DFT results

hafnium titanate (No. 119), +2.25% shear strain between [110] and [001] | DFT (PBEsol) (remark: doubtful: the cells may differ in a second way, such as a distortion that only some of them made, so their differences needn't come from the stated change) | electron band mass 0.97 m₀
NbWMo2Se8 (No. 25) | PBE+D3(BJ) | heat of formation -0.69 eV/atom
ZrTiCo2Bi2 (No. 115), on the lattice of ZrTiCo2Sb2 | BLYP (remark: without LO-TO splitting) | maximum zone-center phonon frequency (no LO-TO splitting) 246 cm⁻¹
indium(III) phosphide, -1% biaxial strain in the (001) plane | GFN1-xTB (tight binding) | atomic volume 26.5 A^3/atom [measured: unstrained InP (F-43m): volume 25.03 Å³/atom (diffraction)]
MoReSe4 (No. 187) | SevenNet-l3i5 (machine-learned potential) (remark: doubtful: it includes the strain energy of another functional's geometry) | heat of formation -0.37 eV/atom
AuGaAl2Sb4 (No. 8) | DFT (PBE) | mean density of states in a window of roughly ±0.2 eV centred on EF 0.413 states/eV per atom
sodium tetrasulfide (No. 194) | PBE+D3(BJ) | heat of formation 0.07 eV/atom [measured: NaS2 (I-42d): formation enthalpy -49.2 kcal/mol (298 K)]
LiAsNF (R3m) | PW91 | electron band mass 0.64 m₀
indium monosulfide (No. 12), +0.5% biaxial strain in the (001) plane | PBE+D3(BJ) | atomic volume 23.0 A^3/atom [measured: unstrained InS (Pnnm): volume 23.29 Å³/atom (diffraction)]
Ba3HfTi2O9 (No. 38) | r2SCAN meta-GGA | heat of formation -3.55 eV/atom
NaCa2LaTi4O12 (No. 111), +1.6% biaxial strain in the (100) plane | MACE-MPA-0 (machine-learned potential) | atomic volume 11.9 A^3/atom
RuNbO4 (No. 65), +2.4% biaxial strain in the (001) plane | r2SCAN meta-GGA | net magnetization 0.22 Bohr magnetons per atom
MoPtS4 (No. 187) | PBE+D3(BJ) | D_calc 6.475 g/cm3 | mean NN distance 2.421 Å | lattice constant a 3.245 Å | length of lattice vector c 11.79 Å | avg. NN distance at the Pt site (6 neighbors) 2.419 Å
vanadium(V) oxide, ultrathin sheet, +1.5% biaxial strain in its plane | PBEsol+U | calculated band gap Eg 1.94 eV
antifluorite dimagnesium carbide | AM05 | lowest ω_opt(Γ) (< 0 if imaginary) 375.5 cm⁻¹
CdHg2Te3 (No. 21) | Stillinger-Weber (force field) (remark: without LO-TO splitting) | maximum zone-center phonon frequency (no LO-TO splitting) 190 cm⁻¹